SnGe in P63mc, #186 (-1.2% biaxial strain in the (11-20) plane) was studied in B3PW91, where its computed minimum direct band gap equals 0.410 eV.

SrWO4 (strontium tungstate) in I41/amd, #141 was studied in HSE06@PBE, where its computed minimum direct band gap equals 6.315 eV.

CsRbHfI6 in F-43m was studied in DFT (LDA), where its computed minimum direct band gap equals 1.978 eV.

When LaLuO3 (Pnma) is measured, the optical gap is 5.6 eV (at an unstated temperature, on a single crystal). LaLuO3 in P3m1 was studied in DFT-PBE, where its computed minimum direct band gap equals 4.374 eV.